ordered ZnSn0.5Ge0.5S3 (R3) by HSE12s → theoretical lowest direct band-gap energy E_dir 2.208 eV
C28H16S2 (P21/c), at 1.5 GPa by SG4 → theoretical lowest direct band-gap energy E_dir 1.963 eV
CaCu2GeS4 (I-42m) by HSE → theoretical lowest direct band-gap energy E_dir 2.627 eV, median photon energy hν for optical transitions 6.950 eV
C5H4N2O3S2 (P-1), (001) plane strained biaxially by -1.2% by HSE06+D3(BJ) → theoretical lowest direct band-gap energy E_dir 3.264 eV
Ca3Mg2Cu2As4 (P-3m1) by HSE03 → theoretical lowest direct band-gap energy E_dir 1.307 eV, median photon energy hν for optical transitions 3.964 eV
ordered Mg0.25Zn0.25Hg0.5Te (I-42m) by TASK → theoretical lowest direct band-gap energy E_dir 1.362 eV
C2I4O2Pt2 (C2/c), (010) plane strained biaxially by -0.8% by rVV10 → theoretical lowest direct band-gap energy E_dir 1.437 eV
Mg5BeNiS8 (Immm) by PBE0 → theoretical lowest direct band-gap energy E_dir 2.120 eV
ordered K2CuAs0.5Sb0.5 (Amm2) by GGA-PBEsol → theoretical lowest direct band-gap energy E_dir 1.147 eV
C4H5N3O2 (P1), at a pressure of 4.5 GPa by r2SCAN+D4 → theoretical lowest direct band-gap energy E_dir 2.195 eV
C7H6ClNO2 (P-1), at a pressure of 4.5 GPa by HSE06+D3 → theoretical lowest direct band-gap energy E_dir 4.371 eV, direction-averaged hole mass m_h (harmonic mean) 3.409 mₑ
C18H14O2Se2 (P-1) by sX-LDA → theoretical lowest direct band-gap energy E_dir 1.241 eV
C14H14B2N2O12Pt (P-1), at a pressure of 4.5 GPa by rVV10 (remark: doubtful: the cell isn't fully relaxed) → theoretical lowest direct band-gap energy E_dir 1.176 eV
silver aluminium sulfide (AgAlS2) (P3m1), +1% [11-20] uniaxial strain by B3PW91 → theoretical lowest direct band-gap energy E_dir 3.216 eV; vs experimental value: unstrained AgAlS2 (I-42d): band gap 3.19 eV (single crystal, 300 K, thermoreflectance)
CsClF6 (R-3m) by SCAN0 → theoretical lowest direct band-gap energy E_dir 5.591 eV, median photon energy hν for optical transitions 9.320 eV
V2MoO8 (Cmm2) by evGW0@PBEsol → theoretical lowest direct band-gap energy E_dir 2.905 eV